{"compound": "c-boron nitride", "system": "-2% biaxial strain in the (001) plane", "method": "GW (G0W0 from PBE)", "theoretical direct band gap [eV]": 11.07, "observed": "BN (hexagonal layered, P63/mmc): smallest direct gap 6.36 eV (film, 300 K, photocurrent excitation spectroscopy)"}
{"compound": "HgZnP", "space_group": "F-43m, No. 216", "method": "PBEsol", "E_form [eV/atom]": 0.3}
{"compound": "Ba2SO", "space_group": "P4/mmm, No. 123", "method": "PBE", "remark": "doubtful: it includes the strain energy of another functional's geometry", "enthalpy of mixing ΔH_mix from the Fm-3m end members BaS and BaO [meV/atom]": 192.4}
{"compound": "RbO3Br", "space_group": "R3m, No. 160", "method": "GW (G0W0 from PBE)", "theoretical electronic band gap [eV]": 6.4}
{"compound": "Al3Cu", "space_group": "Pm-3m, No. 221", "method": "PBE", "remark": "doubtful: it includes the strain energy of another functional's geometry", "mixing energy relative to Cu and Al in the Fm-3m structure [meV/atom]": -42.08}
{"compound": "NbWAlC", "space_group": "P6_3mc, No. 186", "method": "r²SCAN", "E_form [eV/atom]": -0.3}
{"compound": "SrZnPF", "space_group": "P4/nmm, No. 129", "method": "PBEsol", "electron effective mass [m₀]": 0.25}
{"compound": "ordered Zn0.75Cd0.25O", "space_group": "Pm-3m, No. 221", "method": "PBEsol", "E_form [eV/atom]": -1.2}
{"compound": "B20 PtGa", "system": "on the lattice of PtAl", "method": "r²SCAN", "DOS within ~0.2 eV of E_F [states/eV per atom]": 0.191}
{"compound": "silicon (Si)", "system": "at 6 GPa", "method": "SCC-DFTB (tight binding)", "theoretical direct band gap [eV]": 1.889, "observed": "Si (Fd-3m) at ambient pressure: smallest direct gap 3.4 eV (300 K)"}
{"compound": "In3W", "space_group": "Fm-3m, No. 225", "method": "PW91", "DOS within ~0.4 eV of E_F [states/eV per atom]": 1.105}
{"compound": "CaZn2Sb2", "space_group": "P-3m1, No. 164", "system": "at 0.5 GPa", "method": "SevenNet-0 (machine-learned potential)", "V/N [Å3/atom]": 26, "observed": "CaZn2Sb2 (P-3m1) at ambient pressure: volume 25.50 Å³/atom (diffraction)"}
{"compound": "Cu3Au-type Au3Pd", "method": "PBEsol", "electron-phonon coupling strength λ": 0.114, "electronic mean free path at T = 300 K [nm]": 40.76}
{"compound": "ordered Cs0.5K0.5F", "space_group": "P4/mmm, No. 123", "method": "PET-OMAD-S (machine-learned potential)", "V/N [Å3/atom]": 23}
{"compound": "ZrW3N4", "space_group": "Pm-3m, No. 221", "method": "PW91", "remark": "without LO-TO splitting", "top zone-centre optical mode [cm⁻¹]": 492}
{"compound": "lithium bifluoride (LiHF2)", "space_group": "R-3m, No. 166", "method": "PBEsol", "compression modulus [GPa]": 53}
{"compound": "SrGe4", "space_group": "I4/mmm, No. 139", "method": "MACE-MPA-0 (machine-learned potential)", "lowest zone-center optical phonon frequency (negative if imaginary) [cm⁻¹]": 53.02}
{"compound": "SrGaSiH", "space_group": "P3m1", "system": "+1% biaxial strain in the (0001) plane", "method": "PBE", "V/N [Å3/atom]": 19, "observed": "unstrained SrGaSiH (P3m1): volume 19.00 Å³/atom (diffraction)"}
{"compound": "2H-SiC", "space_group": "P63mc", "system": "-2.4% uniaxial strain along [0001]", "method": "PBEsol", "mean strain normal to the load axis [%]": 0.249}
{"compound": "AlSb", "space_group": "F-43m", "system": "at 2 GPa", "method": "GW (G0W0 from PBE)", "theoretical electronic band gap [eV]": 1.7, "observed": "AlSb (sphalerite, F-43m) at ambient pressure: band gap 1.58 eV (300 K, indirect)"}
{"compound": "sphalerite (zinc sulfide)", "method": "AM05", "theoretical direct band gap [eV]": 2.355, "observed": "band gap 3.6 eV (β, 0 K)"}
{"compound": "NaSbF6", "space_group": "Fm-3m", "method": "PBEsol", "electron effective mass [m₀]": 0.91}
{"compound": "AlNiBN", "space_group": "P4/nmm, No. 129", "method": "r²SCAN", "lowest zone-center optical phonon frequency (negative if imaginary) [cm⁻¹]": -319.4}
{"compound": "L12 ZrIr3", "space_group": "Pm-3m, No. 221", "method": "PBEsol", "crystallographic density D_x [g/cm³]": 18.24, "average nearest-neighbour interatomic distance [Å]": 2.780, "cell parameter a [Å]": 3.932, "mean Zr-site bond distance (CN = 12) [Å]": 2.780, "observed": "a = 3.94 Å (L1_2)"}